First-principles data

Q: What does r2SCAN+rVV10 give for ytterbium oxychloride (Pmmn, No. 59) (remark: the magnetic order is undecided)?
A: The largest atom-resolved magnetic moment is 0.92 μ_B, the spontaneous magnetization is 0.19 T and the energy gain of the FM state over the most stable alternative spin configuration is 0.0 meV per magnetic atom.
Measurements on YbOCl (layered trigonal R-3m) find a saturation moment per atom of 0.5333 μB (single crystal, in a saturating field, along c, 1.8 K, vibrating sample magnetometry).

Q: What does r2SCAN give for CsTa(PO4)2 (P-3, No. 147)?
A: The magnetic moment is 0.00 Bohr magnetons per atom.

Q: What does PBE linear response, Monte Carlo give for Fe7P (Im-3m) (transition: Curie)?
A: The Curie temperature from linear-response exchange parameters is 636 K.

Task: estimate the r2SCAN+U result for SrFe2O4 (P-1, No. 2).
Answer: E_form -2.11 eV per atom

Q: What does r2SCAN+rVV10 give for Li2PdS2 (C2/m)?
A: The calculated electronic band gap is 0.68 eV.

Q: What does r2SCAN+rVV10 give for post-aragonite barium carbonate?
A: The rigidity modulus is 33 GPa and the Young modulus is 86 GPa.

Q: What does r2SCAN give for Zr3FeSb5 (P63/mcm)?
A: The ρ is 7.73 g/cm^3, the E_hull (compound itself excluded from the hull) is 297 meV atom⁻¹, the cohesion energy is 4.14 eV per atom and the density of states at the Fermi level is 0.60 per eV per atom.

Task: estimate the HSE06 result for NaCuSe (P63/mmc, No. 194).
Answer: calculated minimum direct band gap 1.11 eV, ρ 4.52 g/cm^3 and E_hull (compound itself excluded from the hull) -24 meV atom⁻¹